- Ti₂AlC MAX phase (space group P6₃/mmc): SCAN incompressibility 147 GPa [measured: bulk modulus = 144 GPa (polycrystal, ultrasonic speeds of sound)]
- O'3-NaNiO2 (space group C2/m): r2SCANh, Reuss's bound, as under hydrostatic pressure incompressibility 130 GPa [measured: bulk modulus = 119.6 GPa (monoclinic Jahn-Teller distorted layered, 290 K, high-pressure neutron powder diffraction)]